Computed values

WC run on MnGaGe in P4/nmm finished: near-Fermi-level density of states (DOS, window half-width ≈ 0.2 eV) = 0.603 states/eV per atom, spin polarisation in the vicinity of the Fermi level = -56.92 %, max. atomic spin moment ms = 1.721 μB, magnetocrystalline anisotropy K per atom (K > 0 for an easy axis) = 0.094 meV atom⁻¹, K_MCA (> 0 for an easy axis) = 1.034 MJ/m³, orbital magnetic moment of the most magnetic element = 0.032 μB; vs experiment: ordered moment = 1.66 μB (Cu2Sb type, for Mn, M(I) site)
PBEsol run on CeSi in Pnma, -0.8% uniaxial strain along [010] finished: unit cell dimension a = 8.148 Å, unit cell dimension b = 3.804 Å, c-axis length = 5.725 Å, density = 6.296 g/cm^3, average nearest-neighbour interatomic distance = 2.715 Å, shortest Ce–X distance (X in the first shell) = 2.986 Å; vs experiment: CeSi (Pnma): a = 8.3, b = 3.955, c = 5.952 Å (diffraction, on the paper's own axes); unstrained CeSi (Pnma): density = 5.67 g/cm³ (X-ray density)
r2SCAN+rVV10 run on triclinic SiSbTe₃ in #1 finished: formation energy from the elements = 0.01 eV per atom
LDA run on α-oxygen (O) finished: effective mass of electrons = 2.40 m₀
r2SCAN run on trigonal Co₆N in #162, spins alternating (0001) planes (remark: doubtful: it includes the strain energy of another functional's geometry) finished: total energy with respect to the ferromagnetically initialised solution = 261.9 meV per Co atom
AM05 run on VNbO4 in P21/m, +6.75% shear strain between [001] and [100] finished: near-Fermi-level density of states (DOS, window half-width ≈ 0.4 eV) = 0.354 states/eV per atom, spin polarisation in the vicinity of the Fermi level = 66.82 %, max. atomic spin moment ms = 1.516 μB
PET-OMat-S (machine-learned potential) run on trigonal Zn₂RbCsSbP in #164 finished: elastic modulus C44 = 10.69 GPa, νH = 0.229, aggregate compressional wave velocity VP = 3.418 km s⁻¹, speed of sound (shear waves, polycrystal) = 2.025 km s⁻¹, Debye temperature from elastic wave velocities = 209.5 K
rev-vdW-DF2 run on β-SnS, +0.8% uniaxial strain along [010] finished: strong-absorption onset (α = 10 μm⁻¹) = 1.308 eV, 589 nm reflectivity = 54.42 %, refractive index at 589 nm = 5.262, k (589 nm) = 2.639, refractive index at 193 nm = 0.945, k (193 nm) = 1.978; vs experiment: unstrained SnS (orthorhombic): refractive index = 3.6 (single crystal, infrared, extrapolated to zero wavelength, excluding lattice and free-carrier parts, infrared reflection)
r2SCAN run on orthorhombic RuMn₃Ti₄ in #47, -0.8% biaxial strain in the (001) plane (remark: doubtful) finished: net spin moment = 0.27 Bohr magnetons per atom
MACE-MPA-0 (machine-learned potential) run on orthorhombic YCa₃NP₂ in #71 finished: mean atomic volume = 22.4 Å³ per atom
GAM run on monoclinic Au₂SiO₃ in #11 finished: effective mass of electrons = 1.06 m₀
r2SCAN run on monoclinic Cu₂SiTe₃ in #8 finished: mean atomic volume = 26.2 Å³ per atom
HSE06 run on tetragonal In₃Cs in #119, -0.5% uniaxial strain along [001] finished: mean atomic volume = 36.1 Å³ per atom; vs experiment: unstrained In3Cs (I-4m2): volume = 34.77 Å³/atom (diffraction)
BEEF-vdW run on rhombohedral AsSb₂Te₄ in #166 finished: formation energy from the elements = -0.01 eV per atom
r2SCAN+D4 run on As2O3 in P21/m finished: calculated bandgap = 4.02 eV; vs experiment: As2O3 (phase not stated): band gap = 4.0 eV (approximate value)
AM05 run on cubic Pd₃NiFe₁₂ in #221, on the lattice of Fe12Co3Ni finished: calculated bandgap = 0.00 eV
HSE06+D3(BJ) run on triclinic C₁₀H₁₈Br₂N₄S₂Sn in #2, +2.4% uniaxial strain along [010], other dimensions held (remark: doubtful: the cells may differ in a second way, such as a distortion that only some of them made, so their differences needn't come from the stated change) finished: calculated bandgap = 4.61 eV
r2SCAN run on TiNiSi-type CoMnSi, -2% uniaxial strain along [010] finished: unit cell dimension a = 5.790 Å, unit cell dimension b = 3.631 Å, c-axis length = 6.796 Å, density = 6.600 g/cm^3, average nearest-neighbour interatomic distance = 2.330 Å, shortest Si–X distance (X in the first shell) = 2.232 Å; vs experiment: CoMnSi (Pnma): a = 5.863, b = 3.689, c = 6.859 Å (polycrystal, 295 K, X-ray diffraction, on the paper's own axes)
r2SCAN run on orthorhombic HgCd₄S₄Te in #44 finished: lowest zone-center optical phonon frequency (negative if imaginary) = 26.82 cm⁻¹
r2SCAN run on Na4WO5 in I4 finished: polycrystalline shear modulus in the Voigt-Reuss-Hill approximation = 32.86 GPa, E_VRH = 80.93 GPa, elastic modulus C11 = 93.03 GPa, elastic modulus C12 = 32.53 GPa, elastic modulus C13 = 40.00 GPa
r2SCAN+SOC run on wolframite-type MoMnO₄, -2.25% biaxial strain in the (001) plane finished: max. atomic spin moment ms = 4.334 μB, largest magnitude of the atomic orbital moment μL = 0.008 μB
HSE06 run on Cs2CaZn2S4 in C2/m, -1% uniaxial strain along [010] finished: calculated bandgap = 3.58 eV
r2SCAN+rVV10 run on MoTaSnS6 in Cm finished: near-Fermi-level density of states (DOS, window half-width ≈ 0.2 eV) = 0.341 states/eV per atom
DD-PBE0 run on C7H3ClN2O2 in P-1, at 1.5 GPa finished: calculated minimum direct energy gap = 5.013 eV
HSE06+D3 run on AsNS2Cl6 in Immm finished: calculated bandgap = 2.31 eV
HSE06@PBE run on trigonal MgPbS₂ in #156, at 2 GPa finished: calculated bandgap = 1.71 eV
vdW-DF2 run on trigonal Pb₂SrTe₃ in #164 finished: bulk modulus K = 36 GPa
rVV10 run on triclinic C₈H₈O₂Te₂ in #2, +1% biaxial strain in the (001) plane finished: mean atomic volume = 11.7 Å³ per atom
LDA run on monoclinic Ni₂Se₃S in #12, -0.75% biaxial strain in the (010) plane finished: near-Fermi-level density of states (DOS, window half-width ≈ 0.4 eV) = 0.491 states/eV per atom
PET-OMat-S+D3(BJ) (machine-learned potential) run on cubic TlRhNbLi in #216 (remark: without LO-TO splitting) finished: highest phonon wavenumber at q = 0 (without LO–TO splitting) = 394 cm⁻¹
PBEsol+DMFT run on orthorhombic Ni₂PdRuB₂ in #42, -2.4% biaxial strain in the (010) plane finished: largest long-lived d-shell local moment in the paramagnetic state = 0.110 μB, largest instantaneous d-shell magnetic moment = 1.526 μB, quasi-particle mass in units of the bare band mass = 1.297
HSE06 run on TiPt2Se5Te in P3m1 (remark: doubtful: it includes the strain energy of another functional's geometry) finished: formation energy from the elements = -0.64 eV per atom